First-principles data

As measured, Si3N4 (c (cubic), Fd-3m) has a band gap of 4.8 eV. We ran PBE0@PBE on β-Si3N4 (space group P63/m, hexagonal) and found that its calculated band gap is 6.42 eV. We ran HSE06@PBE on K2NaCl3 (space group I4/mmm, tetragonal) and found that its calculated band gap is 6.11 eV. As measured, SbI3 (R-3) has a band gap of 2.3 eV. We ran HSE06@PBE on rhombohedral SbI3 (space group R-3, rhombohedral) and found that its calculated band gap is 2.64 eV. When the (001) surface plane of Ruddlesden-Popper Ba2SnO4 (film thickness 6.6 Å) is calculated with HSE06@PBE, the calculated band gap is 3.75 eV. When ordered LiCl0.75I0.25 (space group R-3m, rhombohedral) is calculated with HSE03, the calculated band gap is 4.05 eV. We ran revTPSS on ordered Mg2Sn0.5Si0.5 (space group P4/mmm, tetragonal) and found that its calculated band gap is 0.00 eV. Measurements on TiO2 (phase not stated) find a band gap of 3.2 eV. When TiO2 (space group P42/nmc, tetragonal) is calculated with DFT-PBE, the calculated band gap is 2.50 eV. When tuite (Ca3P2O8) is calculated with HSEsol, the calculated band gap is 7.37 eV. As measured, SnS2 (P-3m1) has a band gap of 2.27 eV (monolayer). When a freestanding sheet of berndtite (SnS2) (space group P-3m1, trigonal) (1-layer) is calculated with HSE06@PBE, the calculated band gap is 2.37 eV. In experiments on La2O3 (P-3m1), the band gap is 5.4 eV. When hexagonal La2O3 is calculated with DFT (LDA), the calculated band gap is 3.74 eV. When the (100) surface plane of Ga2AlSbAs2 (space group Imm2, orthorhombic) (film thickness 8.3 Å) is calculated with HSE06@PBE, the calculated band gap is 1.33 eV. In the lab, ZrSiO4 (I41/amd) shows a band gap of 7.1 eV (estimate from synchrotron-excited luminescence spectra). We ran DFT-PBEsol on ZrSiO4 (space group I41/amd, tetragonal) (remark: doubtful) and found that its calculated band gap is 4.71 eV. In the lab, bulk SnO2 (tetragonal, P42/mnm) shows a band gap of 3.6 eV. We ran HSE06@PBE on the (100) surface plane of cassiterite (SnO2) (film thickness 9.5 Å) and found that its calculated band gap is 3.01 eV. In the lab, Bi2Te3 (rhombohedral tetradymite, R-3m) shows a band gap of 0.14 eV (film, 10 layers, 300 K, ARPES). When a freestanding sheet of Bi2Te3 (space group R-3m, rhombohedral) (3L) is calculated with r2SCAN+D3(BJ), the calculated band gap is 0.65 eV. We ran HSE03 on the (11-20) surface plane of In3P2As (space group P3m1, trigonal) (film thickness 10.5 Å) and found that its calculated band gap is 1.41 eV. We ran DFT-PBE on the (111) surface plane of L12 WCo3 (film thickness 6.2 Å) and found that its calculated band gap is 0.00 eV. We ran DFT-PBEsol on Be2LaYO5 (space group Cc, monoclinic) and found that its calculated band gap is 4.47 eV. When MgGe2O5 (space group Cmcm, orthorhombic) is calculated with DFT-PBE, the calculated band gap is 2.15 eV. When a freestanding sheet of SnSb2Te4 (space group R-3m, rhombohedral) (1-layer) is calculated with hybrid DFT (HSE06), the calculated band gap is 0.82 eV. When Mg2Sn2SiGeO10 (space group Cm, monoclinic) is calculated with DFT-PBE, the calculated band gap is 1.84 eV. When the (10-10) surface of CdZn2Se3 (space group P63mc) (7.1 Å film) is calculated with HSE06@PBE, the calculated band gap is 2.41 eV. When the (100) surface plane of ordered Si1.5Ge0.5C (space group Imm2, orthorhombic) (film thickness 6.2 Å) is calculated with DFT-PBE, the calculated band gap is 0.44 eV. We ran hybrid DFT (HSE06) on a freestanding sheet of ZrSnS4 (space group P2/m, monoclinic) (2L) and found that its calculated band gap is 1.03 eV. As measured, Si0.5Ge0.5 (alloy, amorphous) has an optical gap of 1.43 eV (film, hydrogenated a-Si,Ge:H, about 50 at.% Ge, magnetron sputtered, Tauc plot). We ran DFT (r2SCAN) on the (10-10) surface of wurtzite SiGe (space group P63mc) (16.9 Å film, hydrogen-capped) and found that its calculated band gap is 0.86 eV.